HSEsol gives TaPt2Ag (I4/mmm) (on the lattice of HfPt2Ag) a calculated electronic band gap of 0.00 eV. DFT (LDA) predicts that ZrVBr6 (P-31m) (at 3 GPa) has a calculated electronic band gap of 0.00 eV. Experimentally, MgSc2Se4 (Fd-3m) has an optical gap of 2.3 eV (a weak edge, below a stronger one near 2.8 eV, at 295 K, from a Tauc plot of absorption, on a powder). vdW-DF3-opt2 predicts that MgSc2Se4 (R-3m) has a calculated electronic band gap of 1.45 eV. DFT-HSE06 predicts that Cu2ZnGeS3Te (Cm) (+1.5% shear strain between [001] and [010]) has a calculated electronic band gap of 1.21 eV. Measurements on Mn (phase not stated) at ambient pressure find a band gap of 0 eV (a metal, no gap). DFT (LDA) gives Mn (R-3m) (at 15 GPa) a calculated electronic band gap of 0.00 eV. DFT-HSE06 gives Sc4InGaN6 (C2/m) a calculated electronic band gap of 2.16 eV. PBEsol+SOC predicts that CaLaPdAg (Amm2) has a calculated electronic band gap of 0.00 eV. optPBE-vdW predicts that Ti2CuSn (P4/mmm) has a calculated electronic band gap of 0.00 eV. DFT-HSE06 gives SrPtO3 (Cmcm) a calculated electronic band gap of 2.75 eV. DFT-r2SCAN predicts that Nb2CoAl8 (P4/mmm) has a calculated electronic band gap of 0.00 eV. Measurements on unstrained ZnP2 (black modification (type 2)) find a band gap of 1.6 eV (single crystal, 2 K, from C exciton series, E parallel to c). DFT-HSE06 gives ZnP2 (I4122) (on the lattice of CdP2) a calculated electronic band gap of 1.05 eV. In experiments on BaZrO3 (cubic perovskite, Pm-3m), the band gap is 5.3 eV. r2SCAN+rVV10 gives BaZrO3 (P6_3/mmc) a calculated electronic band gap of 3.66 eV.